Simulation summary

| Formula | Symmetry | System | lab value | Method | Remark | Calculated smallest direct gap [eV] |
|---|---|---|---|---|---|---|
| Ag2CdGeSe2Te2 | Fmm2 | in the Ag2CdSiSe2Te2 lattice | - | HISS | - | 0.779 |
| Cd6S5Se | C2/m | - | - | BEEF-vdW | doubtful: the gap is so narrow that the bands may be crossed or inverted | 0.118 |
| Pb2SSe | C2/m | under biaxial strain of -3% in the (001) plane | unstrained PbS0.5Se0.5 (alloy, Fm-3m): band gap 0.33 eV (300 K) | HSE06 hybrid DFT | - | 0.603 |
| iodine(V) fluoride | Cmc2_1 | - | - | B3PW91 | - | 6.698 |
| CdTe6Zn5 | P3m1 | - | - | r2SCAN+D3(BJ)+SOC | - | 1.207 |
| Hf2S6Ti | P-3m1 | - | - | r2SCAN+D3(BJ) | - | 0.704 |
| MgSe2Zn | R3m | under biaxial strain of -3.6% in the (0001) plane | - | HSE06 hybrid DFT | - | 2.802 |
| Ca2CdO6Se | R3 | in the Ca2CdTeO6 lattice | - | B1WC | - | 2.741 |
| B3 beryllium telluride | - | (111) plane strained biaxially by +1.5%, remaining dimensions unchanged | unstrained BeTe (zinc blende, F-43m): smallest direct gap 4.1 eV (300 K, optical reflection) | HSE06 hybrid DFT | - | 4.287 |
| MgZn4Se3Te2 | Cm | -2% biaxial strain in the (001) plane | - | HSE12s | - | 2.315 |
| Mg3Te4Zn | P-43m | (111) plane strained biaxially by +4.5%, remaining dimensions unchanged | - | HSE06 hybrid DFT | - | 2.283 |
| α-elemental nitrogen | Pa-3 | 1 GPa | N2 (Pa-3): optical gap 8.5 eV (film, 6 K, VUV absorption) | HSE06+D3 | - | 9.365 |